Calculated properties

HSE12s gives trigonal Ni₃Pt₂Co (P3̄m1) (remark: doubtful: the run may have ended in a false, metastable or unconverged electronic or spin state) a largest spin moment on one atom of 2.273 μB.
HSE06 predicts that CaAl2O4 (P21/m) has a lattice constant a of 5.554 Å, a lattice constant b of 3.768 Å, a lattice constant c of 7.057 Å, a density of 3.626 g/cm³, a mean distance to the nearest neighbour of 1.946 Å and a β of the conventional cell of 101.4 °. Measurements on CaAl2O4 (P21/m) find a = 5.556, b = 3.763, c = 7.056 Å (on the paper's own axes). Measurements on CaAl2O4 (orthorhombic) find a density of 2.98 g/cm³ (single crystal).
r²SCAN+rVV10 gives a Cd atom occupying a Sn lattice site in 1T-tin disulfide (1 in 9) a computed widest gap near the Fermi level of 1.417 eV and a computed gap between filled and empty levels of 0.000 eV. Measurements on SnS2 (P-3m1) find a band gap of 2.2 eV (n-type).
HSE06 gives a neutral O vacancy (site 1 of 3) in monoclinic WInO₄F (C2/m) (42-atom cell) (remark: doubtful: the result may have an error that comes from the set-up or the analysis) a mean outward shift of the defect site's first shell of neighbours of -0.248 Å.
PBEsol predicts that Pt7SbS8 (P1) (middle pair) has an interaction energy of the pair (negative for attraction) of 0.568 eV.
vdW-DF-cx gives a neutral Mo vacancy (site 1 of 3) in triclinic Mo₃TiSe₅Te₃ (P1) (24-atom cell, from the pure elements) (remark: doubtful: it includes the strain energy of another functional's geometry) a formation energy of 4.02 eV.
rVV10 gives trigonal Mn₂CdBr₆ (P3̄1m) (remark: doubtful) a hole mass (harmonic mean over directions) of 0.979 m_e.
r2SCAN gives an Y atom occupying an In lattice site (11-fold site) in trigonal In₃Pt₂ (P3̄m1) (1 in 18) a density of states within about 0.4 eV of the Fermi level of 0.247 states/eV per atom.
r²SCAN+SOC predicts that a Cl atom occupying a P lattice site in tetragonal Cu₂CaP₂ (I4/mmm) (1 in 18) has a density of states within about 0.4 eV of the Fermi level of 0.262 states/eV per atom.
optB86b-vdW predicts that trigonal RhPCl₂ (P3m1) has a hole mass (harmonic mean over directions) of 1.404 m_e.
HSE06 predicts that a neutral As vacancy in orthorhombic CrAs₂ (chromium diarsenide) (Pnn2) (36-atom cell) (remark: doubtful: the moment doesn't fit the electron count, so bands are partly filled on this k-mesh) has a computed gap between filled and empty levels of 0.000 eV, a net spin moment of the cell of 0.750 μB and a largest spin moment on one atom of 3.286 μB.
r²SCAN+D3(BJ) gives monoclinic In₂ScTe₄ (C2/m) a density of states within about 0.4 eV of the Fermi level of 0.440 states/eV per atom.
HSE06 gives a (101̄0)-oriented hexagonal AlCo₃Hf₂ surface (P6₃/mmc) (4.3 Å film) (remark: doubtful: the cells may be in different spin or electronic states, so their differences needn't come from the stated change) a density of states within about 0.2 eV of the Fermi level of 0.517 states/eV per atom.
rMS-RPBEl predicts that a (100)-oriented tetragonal GaRh₃ surface (I4/mmm) (7.7 Å film) has a density of states within about 0.2 eV of the Fermi level of 1.033 states/eV per atom.
r2SCAN gives monoclinic Sn₂Pb₆Te₅S₃ (Cm) a volume of 32.2 Å³ per atom.
r²SCAN-L predicts that the neutral H interstitial in orthorhombic Al₁₂NiRu (Amm2) (28-atom cell) has a density of states within about 0.4 eV of the Fermi level of 0.393 states/eV per atom.
EAM (force field) predicts that a (100)-oriented tetragonal CuAg₄ surface (P4/nmm) (11.4 Å film) has a surface energy of 1.04 J/m².
r2SCAN gives S substituting for B in YIr4B4 (P42/n) (1 in 16) a lattice constant a of 7.587 Å, a lattice constant c of 4.020 Å, a mean distance from the doped site to its nearest neighbour of 2.306 Å and a change in volume per atom of 1.020 %.
LDA predicts that a neutral Al vacancy (site 2 of 2) in Ga3Al4As7 (Imm2) (28-atom cell) (remark: doubtful) has a net spin moment of the cell of 0.338 μB and a largest spin moment on one atom of 0.038 μB.
HSE06 predicts that a (112̄0)-oriented rhombohedral TlRuF₆ surface (R3̄m) (3.8 Å film) has a computed band gap of 2.96 eV.
PBEsol gives a neutral O vacancy (site 4 of 5) in Cs2Se2O5 (P1) (27-atom cell, from the pure elements) a formation energy of 2.35 eV.
HSE06 gives a S atom occupying an As lattice site (site 1 of 3) in orthorhombic Ga₇BAs₄Sb₄ (Amm2) (1 in 8) a computed widest gap near the Fermi level of 0.550 eV and a computed gap between filled and empty levels of 0.000 eV.
PBEsol gives the (001) surface of Ca4IrZn (C2/c) (5.5 Å film) a density of states within about 0.2 eV of the Fermi level of 0.865 states/eV per atom.
HSE06 predicts that a (110)-oriented tetragonal CuCo₃ surface (P4/mmm) (7.0 Å film) (remark: doubtful: the cells may be in different spin or electronic states, so their differences needn't come from the stated change) has a work function of 4.09 eV.
PBEsol+DMFT predicts that tetragonal SnIn₂Rh₂ (P4/mbm) has a largest lasting moment of a d shell in the paramagnet of 0.041 μB, a largest instantaneous moment of a d shell of 1.115 μB and a mass enhancement of the quasiparticles of 1.070.
DD-r²SCANH predicts that neutral interstitial Ca in rhombohedral SnIn₂CaO₆ (R3) (30-atom cell) has a computed gap between filled and empty levels of 1.739 eV.
rev-vdW-DF2 gives a sheet of rhombohedral Bi2Te3 (R-3m) (1 layer) a computed smallest direct gap of 1.241 eV. In experiments on bulk Bi2Te3 (R-3m), the smallest direct gap is 0.18 eV.
MACE-MPA-0 (machine-learned potential) gives a (001)-oriented orthorhombic Al₂AuMg₈ surface (Immm) (21.4 Å film) a surface energy of 0.67 J/m².
r2SCAN predicts that the (100) surface of Cd5S3Se2 (Imm2) (8.4 Å film) has a surface energy of 0.41 J/m².
PBEsol gives Ga substituting for B (site 2 of 2) in AlB2P3 (P63mc) (1 in 16) a substitution energy of 0.42 eV.
SevenNet-l3i5 (machine-learned potential) gives an Ag atom occupying a Mn lattice site in G-phase Al₁₂Mn (1 in 4) a substitution energy of 2.05 eV.
PBEsol predicts that a (001)-oriented tetragonal ScCeSi surface (I4/mmm) (7.8 Å film) (remark: doubtful) has a magnetic moment of 0.53 μB per atom.